First-principles data

Crystal, Symmetry, System, Theory, Remark, Result, measured
rhombohedral AlGaSb2, R3m, -, GW (G0W0@PBE), -, calculated bandgap 0.63 eV, -
tetragonal Ga2Ta3, P4/mbm, -, RPBE, -, mean density of states in a window of roughly ±0.2 eV centred on EF 0.320 states/eV per atom, -
cubic SnAgNi2, Fm-3m, "+2.4% (111) biaxial strain, out-of-plane dimension fixed", optB88-vdW, -, density of states at the Fermi energy 0.614 states/eV per atom; ⟨vF⟩ 5.888 10⁵ m/s, -
ZnSn3O4, P4mm, -, DFT (LDA), -, mean atomic volume 16.4 Å3/atom, -
CaSrNb2O6, P4/mmm, -, DFT-PBEsol, doubtful, mean density of states in a window of roughly ±0.2 eV centred on EF 0.242 states/eV per atom, -
Bi2Sb2SeTe5, -, two-dimensional crystal, HSE03, doubtful, electron affinity 4.41 eV, -
cubic Cd3Ni, Pm-3m, in the PdCd3 lattice, DFT-PBE, -, calculated bandgap 0.00 eV, -
tetragonal Au2InN, P4/mmm, -, MACE-MPA-0 (machine-learned potential), -, enthalpy of formation 0.68 eV atom⁻¹, -
orthorhombic NbYO4, Imm2, -, revPBE, -, calculated minimum direct energy gap 3.924 eV, "NbYO4 (monoclinic fergusonite, C2/c): band gap 4.55 eV (powder, UV-vis diffuse reflectance)"
tetragonal NiRuSi2, P4/mmm, 6 GPa, DFT-PBEsol, without LO-TO splitting, highest-frequency Γ mode without LO–TO splitting 469 1/cm, -
monoclinic VMgAsO6, Cm, -, DFT-HSE06, -, calculated bandgap 3.86 eV, -
rhombohedral Al2In5P2As5, R3m, -, DFT-PBEsol, -, length of lattice vector a 4.180 angstrom; c-axis length 71.75 angstrom; crystal density 4.885 g cm⁻³; mean distance to the closest neighbouring atom 2.534 angstrom; distance from arsenic to the closest atom in its first coordination shell 2.450 angstrom; maximum distance from As to its first-shell neighbors 2.644 angstrom, -
rock-salt HfN, Fm-3m, -, DFT-PBE, -, mean density of states in a window of roughly ±0.2 eV centred on EF 0.306 states/eV per atom; ⟨vF⟩ 10.84 10⁵ m/s, -
monoclinic ZnPtNbY, Pm, -, DFT-PBE, -, crystal density 9.395 g cm⁻³; mean distance to the closest neighbouring atom 2.699 angstrom; length of lattice vector a 3.413 angstrom; cell parameter along the b axis 4.457 angstrom; c-axis length 5.247 angstrom; cell angle beta (conventional cell) 101.6 deg, -
tetragonal Pb3NiP4, I-42m, (100) in-plane biaxial strain of +1%, DFT (LDA), -, mean density of states in a window of roughly ±0.2 eV centred on EF 0.190 states/eV per atom; E(ε) − E(0) 1.156 meV/atom; mean in-plane stress σ∥ (positive = tensile) 0.789 GPa, -
cubic PdPtSi, F-43m, -, PET-OMat-S (machine-learned potential), without LO-TO splitting, highest-frequency Γ mode without LO–TO splitting 309 1/cm, -
BiMnSbSe4, -, two-dimensional crystal, DFT-PBE, -, VBM depth below vacuum 5.05 eV, -
monoclinic GaAlIn2Sb3As, Cm, -, DFT-PBEsol, -, mean atomic volume 30.0 Å3/atom, -
trigonal Cd2STe, P3m1, "P3m1 ordering, 12% unlike pairs", DFT-PBE, doubtful: it includes the strain energy of another functional's geometry, enthalpy of formation -0.50 eV atom⁻¹, -
trigonal Al3Ga3P5As, P3m1, -, RPBE, -, mean atomic volume 22.0 Å3/atom, -
trigonal Al2InP3, P3m1, -, PET-MAD-S 1.6 (machine-learned potential), -, enthalpy of formation -0.59 eV atom⁻¹, -
monoclinic NbTa3O10, Pm, (001) in-plane biaxial strain of +1.6%, DFT (LDA), -, length of lattice vector a 3.912 angstrom; cell parameter along the b axis 3.868 angstrom; c-axis length 12.74 angstrom; crystal density 6.855 g cm⁻³; mean distance to the closest neighbouring atom 1.888 angstrom; distance from niobium to the closest atom in its first coordination shell 1.790 angstrom, -
Pb4Sn2Bi2O13, Imm2, -, DFT-PBEsol, -, crystal density 8.881 g cm⁻³; mean distance to the closest neighbouring atom 2.142 angstrom; length of lattice vector a 7.592 angstrom; cell parameter along the b axis 7.713 angstrom; c-axis length 10.81 angstrom; average of the 5 shortest interatomic distances from the Bi site 2.102 angstrom, -
rhombohedral NaScF4, R-3m, -, DFT-PBE, -, crystal density 3.145 g cm⁻³; mean distance to the closest neighbouring atom 2.151 angstrom; length of lattice vector a 3.775 angstrom; average of the 8 shortest interatomic distances from the Na site 2.475 angstrom, -
tetragonal MoW3O12, I4mm, 3 GPa, DFT-PBEsol, doubtful, harmonic average of the effective mass of holes over crystal directions 1.637 m₀, -
hexagonal ZrSi2C3, P6_3mc, -, DFT (LDA), -, calculated minimum direct energy gap 0.593 eV, -
GaAl2BP4, Pmm2, -, DFT-PBEsol, doubtful, ε∞ (isotropic average) 9.968; mean long-wavelength refractive index 3.157, -
Ta3Se4S2, -, "two-dimensional crystal, in the Pt3Se4S2 lattice", DFT-PBE, -, mean distance to the closest neighbouring atom 2.526 angstrom; vertical height h between the lowest and highest atoms 3.008 angstrom; average of the 6 shortest interatomic distances from the Ta site 2.615 angstrom, -
InAl4BN6, P3m1, -, DFT-PBEsol, doubtful: it includes the strain energy of another functional's geometry, enthalpy of formation -0.98 eV atom⁻¹, -
rhombohedral perovskite AlBiO3, -, 5 GPa, DFT-HSE06, -, calculated minimum direct energy gap 4.003 eV, -
orthorhombic C3Si5, Pmm2, -, DFT-PBEsol, -, mean atomic volume 12.7 Å3/atom, -
InGa3Se3S, P3m1, -, PET-OMAD-S+D3(BJ) (machine-learned potential), -, C44 14.25 GPa; Poisson's ratio (Voigt–Reuss–Hill average) 0.264, -